formula	symmetry	system	functional	remark	calculated band gap [eV]	experiment
hexagonal Fe2(SeO3)3	No. 176	-	vdW-DF2	-	1.0	-
rock-salt PbTe	No. 225	geometry from r2SCAN plus rVV10 nonlocal correlation	TASK	-	1.7	band gap 0.29 eV (cubic, 300 K)
orthorhombic Ag2SO4	-	-	HSEsol	-	3.0	band gap 3.86 eV (orthorhombic, powder, 300 K, UV-vis-NIR diffuse reflectance)
monoclinic K3SmAs2S8	No. 15	geometry from r2SCAN plus rVV10 nonlocal correlation	DD-r2SCANH	4f levels left out	3.6	band gap 2.2 eV (UV/vis/NIR spectroscopy)